Computed values

Crystal	Symmetry	System	expt.	Functional	Remark	Result
GaAlPAs	P3m1	(0001) plane strained biaxially by +1%	-	DFT (PBEsol)	without LO-TO splitting	top optical phonon 422 cm-1
manganese sulfide (MnS)	P6_3/mmc	[11-20] axis strained uniaxially by -1.6%	-	PET-OMat-S (machine-learned potential)	-	energy relative to the unstrained cell 0.961 meV/atom; uniaxial stress, positive in tension -1.463 GPa
Sc3In2N5	I4/mmm	+0.5% biaxial strain in the (001) plane	-	RPBE	-	volume 12.5 Å³/atom
CsCl-type CoFe	-	(001) plane strained biaxially by -2%	unstrained CoFe (Pm-3m): volume 11.66 Å³/atom (diffraction)	MACE-MPA-0 (machine-learned potential)	-	volume 11.5 Å³/atom
Ni3Sn2Bi2	Cm	-3% biaxial strain in (010), no Poisson relaxation	-	DFT-LDA	doubtful: the k-mesh, or the interpolation on it, may be too coarse	density of states within about 0.2 eV of the Fermi level 0.392 states/eV per atom
TaNbC	P3m1	-1% uniaxial strain along [1-100]	-	DFT (PBEsol)	-	volume 13.6 Å³/atom
Fe3Co2Pd5	C2/m	(100) plane strained biaxially by -0.8%	-	DFT (PBE)	-	density of states within about 0.2 eV of the Fermi level 0.879 states/eV per atom; spin polarisation near the Fermi level -67.62 %; largest spin moment on one atom 2.996 μB; energy relative to the unstrained cell 1.755 meV/atom; mean in-plane stress, positive in tension -2.502 GPa
GdCo6Ge6	Cmcm	-	-	PBE+U	-	largest spin moment on one atom 6.910 μB
MgZnO2	P4/mmm	-	-	revPBE+D3(BJ)	-	volume 9.7 Å³/atom
Zn2InAl3	Fmm2	-	-	MACE-MPA-0 (machine-learned potential)	-	volume 18.0 Å³/atom
LiMo3Se6	P-3m1	-	-	PBE+D3(BJ)	-	volume 18.3 Å³/atom
NbWO5	Amm2	(001) plane strained biaxially by -2.4%	-	DFT (PBE)	-	density of states within about 0.2 eV of the Fermi level 0.405 states/eV per atom; energy relative to the unstrained cell 23.95 meV/atom; mean in-plane stress, positive in tension -12.33 GPa